{"formula": "TlScRb2Cl6", "sg": "Fm-3m", "xc": "GGA-PBEsol", "volume per atom [Å^3/atom]": 32.2}
{"formula": "IrZr3Hf4Si8", "sg": "Pm", "xc": "PET-OMat-S (machine-learned potential)", "volume per atom [Å^3/atom]": 16.9}
{"formula": "ZrMgLi2O4", "sg": "I-4m2", "xc": "r2SCAN+D3(BJ)-ATM", "volume per atom [Å^3/atom]": 9.8}
{"formula": "PtNi7GeSi3", "sg": "Pm", "xc": "PET-OMat-S (machine-learned potential)", "volume per atom [Å^3/atom]": 11.8}
{"formula": "fcc palladium", "xc": "PW91", "volume per atom [Å^3/atom]": 15.4, "observed": "volume = 14.71 Å³/atom (diffraction)"}
{"formula": "GeSi2", "sg": "P3m1", "xc": "GGA-PBE", "volume per atom [Å^3/atom]": 21.5}
{"formula": "In3AsP2", "sg": "Cc", "xc": "GGA-PBEsol", "volume per atom [Å^3/atom]": 26.3}
{"formula": "ordered In0.75Ga0.25Sb0.5P0.5", "sg": "Cmm2", "xc": "GGA-PBEsol", "volume per atom [Å^3/atom]": 28.3}
{"formula": "Sn3PtSe4S4", "sg": "C2/m", "xc": "PET-OMat-S (machine-learned potential)", "volume per atom [Å^3/atom]": 25.4}
{"formula": "ordered Sc0.5Al0.5N", "sg": "P3m1", "xc": "GGA-PBE", "volume per atom [Å^3/atom]": 12.6}
{"formula": "ordered Na2Si0.5Ge0.5O3", "sg": "Cm", "xc": "GGA-PBEsol", "volume per atom [Å^3/atom]": 13.4}
{"formula": "ordered LuSe0.5S0.5", "sg": "P4/mmm", "xc": "r²SCAN", "volume per atom [Å^3/atom]": 20.7}